Benchmark for NaOsF6 (R-3)

Lattice constant a: lab: 5.37 Å (powder XRD) | calculated: hybrid DFT (HSE06) 7.357 Å
Lattice constant c: lab: 14.7 Å (powder XRD) | calculated: hybrid DFT (HSE06) 7.268 Å